Computed values

InP (indium phosphide), +1.2% shear strain between [110] and [001] by PET-MAD-S 1.6 (machine-learned potential) -> energy relative to the unstrained cell 0.493 meV/atom, shear stress 0.505 GPa
cubic BaTiO3 (space group Pm-3m) by DFT-PBEsol (remark: without LO-TO splitting) -> highest zone-center phonon 467 cm⁻¹; vs lab value: BaTiO3 (tetragonal perovskite, P4mm): highest zone-centre phonon = 520 cm⁻¹ (powder, 300 K, Raman spectroscopy)